HSE06@PBE gives a neutral O monovacancy (VO) (next to 1 Ga and 3 Zn) in IGZO [R3m] (supercell of 28 atoms) a computed largest E$_g$ near the Fermi energy of 1.403 eV and a computed occupied-unoccupied gap of 1.403 eV. When undoped InGaZnO4 (R-3m) is measured, the band gap is 3.27 eV (powder, optical gap).
DFT-PBEsol predicts that the (1 1 0) Cs$_2$Ga$_2$Br$_3$Cl$_3$ surface [Fmm2] (t$_{film}$ = 15.0 Å) has an ionization potential (IP) of 5.50 eV.
DFT-PBE gives the (001) surface of baddeleyite-type TiO2 [P21/c] (7.5 Å film) an ionization potential (IP) of 7.64 eV. When TiO2 (P42/mnm) is measured, the ionisation energy is 7.57 eV (single crystal, (001) face, UPS work function plus XPS valence-band edge).
MACE-MPA-0+D3(BJ) (machine-learned potential) predicts that Sn substituting for Al (site 3 of 4) in Al4TeSeS2 [P3m1] (1 in 16) has an energy of substitution of 0.87 eV.
SevenNet-l3i5 (machine-learned potential) gives a neutral W monovacancy (VW) in NbW$_2$MoS$_8$ [P-6m2] (36-atom cell, μ$_i$ = μ$_i$(pure element)) (remark: doubtful: it includes the strain energy of another functional's geometry) a formation energy E$_f$ of 4.57 eV.
DFT-PBE gives Br incorporated on the S sublattice (BrS) (site 4 of 5) in TaSn$_2$S$_5$Se [P3m1] (sublattice concentration 1/20) (remark: doubtful: it includes the strain energy of another functional's geometry) an energy of substitution of -0.29 eV.
DFT (LDA) predicts that a film, in (010) orientation, of TaW (parent-cubic {110} orientation, thickness of about 12 Å, with replacement of the outermost tantalum by titanium) has an electronic density of states near the Fermi level (within about 0.2 eV) of 1.162 states/eV per atom and a largest atomic spin magnetic moment of 0.000 μB.
WC predicts that the (11-20) TaVC surface [P3m1] (t$_{film}$ = 6.0 Å) has a work function of 3.23 eV.
MACE-MPA-0 (machine-learned potential) gives AuAlGa [F-43m] an excess enthalpy over a mechanical mixture of Fm-3m AuAl$_2$ and Fm-3m AuGa$_2$ of 14.33 meV atom⁻¹.
SCAN gives Sb incorporated on the Se sublattice (SbSe) (site 2 of 3) in Mo$_2$SSe$_3$ [P3m1] (sublattice concentration 1/12) (remark: doubtful) a total magnetization of the cell of 0.365 μB and a largest atomic spin magnetic moment of 0.058 μB.
DFT-PBE predicts that a neutral Ga-on-Sb antisite defect (GaSb) in GaAlAsSb [R3m] (28-atom cell, μ$_i$ = μ$_i$(pure element)) has a formation energy E$_f$ of 1.59 eV.
DFT (LDA) gives a two-dimensional structure of 2H-tin disulfide [P-3m1] (3 layers thick) an E$_{vac}$ − E$_{CBM}$ of 5.52 eV. When SnS2 (P-3m1) is measured, the electron affinity is 4.16 eV (single crystal, 300 K, slight surface contamination, possible band bending, XPS and IPES).
PET-OMat-S (machine-learned potential) gives PbSiCSn [Pmm2] (remark: doubtful: it includes the strain energy of another functional's geometry) an E$_f$ of 0.41 eV per atom.
hybrid DFT (HSE06) gives the (11-20) surface of InGaP2 [P3m1] (4.0 Å film) an E$_{vac}$ − E$_{CBM}$ of 3.46 eV.
DFT-PBEsol predicts that TiAl$_2$GaO$_6$ [R3] has a cell volume per atom of 9.4 Å^3/atom.
DFT-PBEsol gives Hg_Ga in GaVC2 [P6_3mc] (25% Hg-doped) a computed occupied-unoccupied gap of 0.000 eV.
r2SCAN+rVV10 predicts that WMoTe$_4$ [Pmn2$_1$] has an electronic density of states near the Fermi level (within about 0.4 eV) of 0.256 states/eV per atom.
hybrid DFT (HSE06) predicts that the (1 1 0) γ-copper(I) bromide surface [F-43m] (t$_{film}$ = 6.1 Å) has an E$_{vac}$ − E$_{CBM}$ of 3.87 eV.
revPBE+D3 predicts that the (1 0 0) Ga$_2$PAs surface [Pmn2$_1$] (t$_{film}$ = 7.9 Å) has an E$_{vac}$ − E$_{CBM}$ of 3.83 eV.
DFT (r2SCAN) gives GaB$_3$N$_2$P$_2$ [Cm] a cell volume per atom of 11.1 Å^3/atom.
PET-OMAD-S (machine-learned potential) gives Te incorporated on the Sb sublattice (TeSb) (next to 3 Al and 1 Ga) in Ga$_2$AlAsSb$_2$ [P3m1] (sublattice concentration 1/8) an energy of substitution of -0.38 eV.
DFT (r2SCAN) gives the (110) surface of rock-salt ScS [Fm-3m] (5.5 Å film) a surface energy σ of 1.10 J m⁻².
PET-OMAD-S+D3(BJ) (machine-learned potential) gives the (11-20) CuGaSTe surface [R3m] (t$_{film}$ = 7.9 Å) a surface energy σ of 0.59 J m⁻².
rSCAN predicts that a two-dimensional structure of Ga$_6$Te$_2$SeS$_3$ (remark: doubtful: it includes the strain energy of another functional's geometry) has an E$_f$ of -0.63 eV per atom.
DFT (r2SCAN) gives Al incorporated on the Ge sublattice (AlGe) (site 5 of 5) in SiGe$_5$N$_8$ [Pm] (sublattice concentration 1/10) (remark: doubtful) a total magnetization of the cell of 0.458 μB and a largest atomic spin magnetic moment of 0.227 μB.
DFT-PBEsol gives the (0 0 1) rock-salt lead selenide surface (t$_{film}$ = 18.3 Å) an average nearest-neighbor distance ⟨d$_{NN}$⟩ of 2.905 Å, a slab thickness d between the centres of the outermost atoms of 15.14 Å and a closest atom–atom distance of 2.861 Å.
DFT-PBE predicts that a two-dimensional structure of tin diselenide has an ionization potential (IP) of 6.05 eV.
DFT-PBEsol predicts that Te incorporated on the P sublattice (TeP) (next to 3 Al and 1 Ga) in GaAlP$_2$ [R3m] (biaxial ε$_∥$ = +4.5% in (0001) ({111} in cubic indices), 1/14 substitution) has an energy of substitution of 0.91 eV.
DFT-PBEsol predicts that the (0 1 0) TiNbGe$_2$ surface [Cmmm] (t$_{film}$ = 7.0 Å) has an electronic density of states near the Fermi level (within about 0.2 eV) of 0.770 states/eV per atom.
DFT-PBEsol predicts that FeCo$_4$ [C2/m] has an E$_f$ of 0.03 eV per atom.
PET-MAD-S 1.6 (machine-learned potential) gives Ti substituting for Ta in TaNb4N5 [P-6m2] (1 in 4) an energy of substitution of -1.17 eV.
DFT-PBE gives ScAlBr$_4$Cl$_2$ [P-1] a cell volume per atom of 26.6 Å^3/atom.